Within r²SCAN, Ge4Pd4Sr3 in Immm is found to have a modulus of rigidity (G) of 32.2 GPa, a Young modulus of 84.7 GPa, a Poisson ratio (ν) of 0.32, a D_calc of 6.71 g cm⁻³, a bulk modulus (K) of 75.0 GPa and an AU of 0.22.

Ag4Cl6Pb in Cm was studied in r2SCAN+rVV10, where its mean Bader charge on silver atoms equals 0.60 e, its mean Bader charge on lead atoms equals 1.35 e and its mean Bader charge on chlorine atoms equals -0.62 e.

Within r²SCAN, Cm2(CN2)3 in C2/m is found to have a theoretical fundamental gap including spin–orbit effects of 2.79 eV.

Within r²SCAN, Al2AuSr in Cmcm is found to have an Al NQCC (absolute value) of 7.40 MHz and an Al NQR frequency ν_NQR (highest line) of 2.21 MHz.

Within HSE06, C5H6MnN2O6 in P21/c is found to have a largest magnitude of the magnetisation integrated over one Mn-centred atomic sphere of 4.25 μ_B.

Within r²SCAN, Fe3IrPt6 in P21/m is found to have a site-projected magnetic moment of Ir of 0.72 μ_B.

Within r²SCAN, AlSc2Si2 in C2/m is found to have a plasma frequency of 2.86 eV, a root-mean-square Fermi velocity of 4.07 ×10⁵ m/s, a bulk resistivity × electron mean free path of 25.6 ×10⁻¹⁶ Ω m², a minimum plasma energy ħω_p of 2.52 eV, a maximum plasma energy ħω_p of 3.32 eV and a ρλ along the most favorable axis of 18.6 ×10⁻¹⁶ Ω m².

Within r2SCAN+U, NiO2Pt in R-3m is found to have a shortest Pt–O bond length of 1.95 angstrom and a shortest Ni–O bond length of 1.97 angstrom.

Experimentally, PbO (P4/nmm) has a smallest direct gap of 2.84 eV (300 K, optical absorption). Experimentally, PbO (tetragonal alpha-PbO (litharge), P4/nmm) has a band gap of 1.8 eV (single crystal, reflectivity). Within HSE06, plumbous oxide in I4/m is found to have a theoretical smallest valence-to-conduction band separation at the same k-point of 2.39 eV, a theoretical fundamental gap including spin–orbit effects of 2.04 eV and a theoretical lowest direct energy gap with spin–orbit effects of 2.39 eV.

CoGa2LaZn in P4/mmm was studied in r²SCAN, where its electronic density of states at the Fermi level N(EF) equals 0.16 per eV per atom.

Within r²SCAN, the 121Sb Mössbauer spectrum of ClO2RaSb in Cmcm is found to have an isomer shift (IS) at the Sb site relative to InSb of -2.32 mm/s, a Sb quadrupole coupling constant of 13.08 mm/s, a principal component of the electric field gradient at the antimony site of -29.8 ×10²¹ V/m² and an EFG asymmetry parameter η at the Sb site of 0.29.

Within r²SCAN, Sc2TiCo3 in Cmmm is found to have a μ_0M_s of 0.17 T and a spin polarization at EF of 55 %.

Within r²SCAN, Mg7In2 in P-31m is found to have a volume-normalized absorption cross section of a small nanosphere in water (400–700 nm) of 4.6 μm²/μm³ and a volume-normalized absorption cross section of a small nanosphere in water (700–1350 nm) of 1.3 μm²/μm³.

Au3Ca4Ge in I4/mmm was studied in r²SCAN, where its electron occupation of the 5d subshell per gold atom equals 9.9, its EF-referenced center of mass of the occupied Au 5d partial DOS equals -4.56 eV, its electron occupation of the 4s subshell per germanium atom equals 1.7, its EF-referenced center of mass of the occupied Ge 4s partial DOS equals -7.87 eV, its electron occupation of the 4p subshell per germanium atom equals 4.1 and its EF-referenced center of mass of the occupied Ge 4p partial DOS equals -1.43 eV.

Within r²SCAN, Ga4Zn3 in R-3 is found to have a volume per atom of 16.8 Å3/atom.

Experiment gives Sn (Fd-3m) a band gap of 0 eV (at an unstated temperature). α-elemental tin was studied in HSE06, where its theoretical fundamental gap including spin–orbit effects equals 0.00 eV.